Simulation summary

Formula  Symmetry  System  Functional  Remark  Theoretical band gap Eg [eV]  experiment
Sn2GeSi3N8  Pm  -3% biaxial strain in the (010) plane  PBE0@PBE  -  4.12  -
4H-silicon carbide  -  (0001) biaxial strain, ε = +3.6%  DFT-LDA  -  1.84  unstrained SiC (4H, P63mc): band gap 3.25 eV (indirect)
t-hafnium oxide  -  -  GW (G₀W₀@LDA)  -  6.45  HfO2 (monoclinic, P21/c): band gap 5.31 eV (powder, 300 K, diffuse reflectance)
Al2AsSb  R3m  +2% uniaxial strain along [11-20]  DFT-LDA  -  0.36  -
Sn2Si4CGe5  P3m1  -  revPBE  -  0.00  -
MnFCl  F-43m  -  DFT (PBE)  not the ground state  2.39  -
ZrTaSiGe  Pmm2  -  LAK  -  0.00  -
hexagonal ReB2  P63/mmc  at 2 GPa  DFT (PBE)  -  0.00  -
ZrReSi  P-62m  pressure: 3 GPa  DFT-LDA  -  0.00  -
ordered W0.5Mo0.5Te2  P21/m  +1.5% strain applied along the [100] axis  PBE+D3(BJ)  -  0.00  -
ZrSi3O8  P3  +1.6% strain along [0001], no Poisson relaxation  GLLB-SC  -  8.80  -
willemite-II Si3N4  I-43d  -  PW91  -  4.06  Si3N4 (cubic spinel, Fd-3m): band gap 4.8 eV (powder, soft X-ray absorption and emission spectroscopy)
Ga2AlPAs2  Imm2  +0.5% biaxial strain in the (001) plane  HSE06@PBE  -  1.80  -
PdNi3Ge2Si2  Pm  (100) biaxial strain, ε = +1.6%  PBE+rVV10L  -  0.00  -
CoNiGeSi  P21  +2% biaxial (001) strain at constant perpendicular cell length  DFT (PBEsol)  -  0.00  -
SrCd2Si2  P-3m1  -  DFT (PBE)  -  0.00  -
β-beryllium oxide  -  (001) biaxial strain, ε = -2%  GW (G₀W₀@PBE)  -  10.18  unstrained BeO (P63mc): band gap 10.59 eV (ground-state structure, not zinc-blende)
PdPt3Si4  Amm2  +2% strain applied along the [010] axis  DFT (PBE)  -  0.00  -
ordered InAl0.5Ga0.5O3  R3  -3% biaxial (0001) strain at constant perpendicular cell length  DFT (PBEsol)  -  2.28  -
RbCl (rubidium chloride)  Fm-3m  fixed KCl cell  DFT-LDA  -  5.27  unstrained RbCl (Fm-3m): band gap 8.3 eV
NaLaZr2O6  Imm2  -  DFT (PBEsol)  -  3.77  -
InAlBN3  P3m1  -  HSE06 hybrid DFT  -  1.96  -
ilmenite-type lithium tantalate  -  -  PW91  -  4.50  LiTaO3 (R3c): band gap 4.7 eV
RuCoAl2  P4/mmm  +6.75% shear deformation between [110] and [001]  LAK  -  0.00  -